DFT results

We ran PBEsol on rhombohedral HgNi4Mn2Si [R-3m, #166] and found that its mean atomic volume is 12.2 Å3/atom. When rhombohedral Li2Br3 [R-3c, #167] is calculated with r²SCAN (remark: doubtful: it includes the strain energy of another functional's geometry), the formation energy per atom is -1.30 eV atom⁻¹. We ran rVV10 on orthorhombic ordered W0.5Mo0.5Te2 [Pmma, #51] ([001] axis strained uniaxially by +1%) and found that its computed smallest valence-to-conduction band gap at the same k-point is 0.831 eV. When LiAlTaP3 [Ama2] (+4.5% shear strain between [001] and [010]) is calculated with LDA, the density of states N(E) averaged over approximately EF ± 0.4 eV is 0.302 states/eV per atom. We ran PBEsol on Mg3ZnO4 [Pm-3m] and found that its Voigt–Reuss–Hill shear modulus is 111.5 GPa, its VRH Young's modulus is 273.8 GPa, its elastic constant C11 is 288.4 GPa, its elastic constant C12 is 107.6 GPa and its elastic constant C44 is 128.3 GPa. We ran LDA on monoclinic PtTiTe4 [P2/m, #10] and found that its density of states N(E) averaged over approximately EF ± 0.2 eV is 0.609 states/eV per atom and its maximum spin magnetic moment on a single atom is 0.000 Bohr magnetons. We ran MACE-MPA-0 (machine-learned potential) on cubic ordered Ba0.5Sr0.5ZrO3 [Fm-3m, #225] and found that its Voigt–Reuss–Hill shear modulus is 86.69 GPa, its VRH Young's modulus is 218.8 GPa, its elastic constant C11 is 299.8 GPa, its elastic constant C12 is 79.79 GPa, its elastic constant C44 is 73.89 GPa and its Hill-averaged Poisson ratio is 0.262. When Cd2HfO4 [Pbam] is calculated with r²SCAN, the Voigt–Reuss–Hill shear modulus is 50.41 GPa and the VRH Young's modulus is 135.1 GPa. We ran r²SCAN on tetragonal SnPbSr2O6 [I4/m, #87] (at a pressure of 6 GPa) and found that its lattice constant a is 5.685 angstrom, its length of lattice vector c is 8.370 angstrom, its density is 7.331 g/cc, its ⟨dNN⟩ is 2.150 angstrom and its average nearest-neighbor distance at the 6-coordinate Pb site is 2.130 angstrom. When trigonal TiSnTe4 [P-3m1, #164] (at a pressure of 6 GPa) is calculated with rev-vdW-DF2, the density of states N(E) averaged over approximately EF ± 0.2 eV is 0.601 states/eV per atom. We ran PBEsol on rhombohedral TiCuO2 [R-3m, #166] ((0001) in-plane biaxial strain of +4.5%, no out-of-plane cell relaxation) and found that its ⟨dNN⟩ is 1.936 angstrom, its d_min(O–first shell) is 1.892 angstrom and its d_max from O to its first coordination shell is 2.067 angstrom. We ran r²SCAN on monoclinic ordered ZnS0.75Te0.25 [Cm, #8] ((001) in-plane biaxial strain of -3%, no out-of-plane cell relaxation) and found that its ⟨dNN⟩ is 2.329 angstrom, its d_min(Zn–first shell) is 2.279 angstrom and its d_max from Zn to its first coordination shell is 2.531 angstrom. We ran PET-OMat-S (machine-learned potential) on monoclinic Ti2Sc2O7 [C2/m, #12] ((010)-plane biaxial strain: +1.5%) and found that its mean atomic volume is 13.6 Å3/atom. We ran PBEsol on tetragonal Sn2LaKO6 [P4/mmm, #123] (remark: doubtful) and found that its hole effective mass (harmonic mean over directions) is 2.034 m0. We ran LAK on In3GaN4 [P-43m] and found that its computed smallest valence-to-conduction band gap at the same k-point is 0.456 eV. When tetragonal SnRh2V [I4/mmm, #139] is calculated with PBEsol, the net magnetization is 0.29 μB per atom. When tetragonal TiPbO3 is calculated with GLLB-SC (remark: doubtful), the electron effective mass m* is 1.00 m0. When hexagonal RuMo [P-6m2, #187] ((0001)-plane biaxial strain: -1.2%) is calculated with MACE-MPA-0 (machine-learned potential), the min. optical phonon freq. at Γ (imag. as negative) is 104.2 cm⁻¹. When trigonal ordered Cd0.5Zn0.5Se [P3m1, #156] is calculated with PBEsol (remark: without LO-TO splitting), the highest phonon wavenumber at q = 0 (without LO–TO splitting) is 209 cm⁻¹. When monoclinic ordered GeS0.125Se0.5Te0.375 [Pm, #6] ([010] axis strained uniaxially by +3%) is calculated with rev-vdW-DF2 (remark: doubtful), the electron effective mass m* is 0.24 m0. We ran vdW-DF on CuScPCl [R3m] and found that its computed electronic band gap is 0.00 eV. We ran PBEsol on CsNbF6 [R-3] (-1% uniaxial strain along [0001]) and found that its mean atomic volume is 18.6 Å3/atom. Measurements on unstrained CsNbF6 (R-3) find a volume of 18.22 Å³/atom (diffraction). When monoclinic TiW3Si5 [Cm, #8] is calculated with SevenNet-l3i5 (machine-learned potential), the bulk modulus B is 208 GPa. We ran PET-OMat-S (machine-learned potential) on trigonal Mo2W [P-3m1, #164] ([0001] axis strained uniaxially by +3%) and found that its mean atomic volume is 16.1 Å3/atom.